DFT results

[optB88-vdW] Sc2In3Ga3N8 in Cm, #8, v_N (q = 0) (site 8 of 8), 32-atom host supercell, chemical potentials taken from the elemental phases (remark: doubtful: it includes the strain energy of another functional's geometry): E_form = 2.81 eV
[HSE06] ScZnIn2, slab model of the (001) surface, approximately 7 Å in thickness, {0001}-oriented in the parent hexagonal frame, gallium in place of the outermost indium: DOS within ~0.2 eV of EF = 0.476 states/eV per atom
[PBEsol] EuHBr in P4/nmm, #129: lattice parameter along the a axis = 4.053 angstrom, c-axis lattice parameter = 7.070 angstrom; vs lab value: a = 4.193 Å (powder, Guinier X-ray diffraction)
[MACE-MPA-0 (machine-learned potential)] NbCoSi in P4/nmm, #129, (001)-oriented surface, 12.3 Å slab: surface energy γ = 2.36 J m-2
[PBEsol] FeCo7 in P-6m2, #187, (11-20)-oriented surface, 6.1 Å slab: E_vac − EF = 4.53 eV
[r2SCAN] SrScPt2In in I-4m2, #119, C_i (q = 0), 25-atom host supercell, chemical potentials taken from the elemental phases: E_form = 1.58 eV
[r²SCAN+SOC] Ti2RhPtCu2Al2 in P-4m2, #115, v_Cu (q = 0) (site 2 of 2), calculated in a cell of 32 atoms: DOS within ~0.4 eV of EF = 0.576 states/eV per atom
[r2SCAN] ZrSe2 in P4/nmm, #129, As_Se (8-fold site), sublattice concentration 1/16: theoretical E_LUMO − E_HOMO = 0.000 eV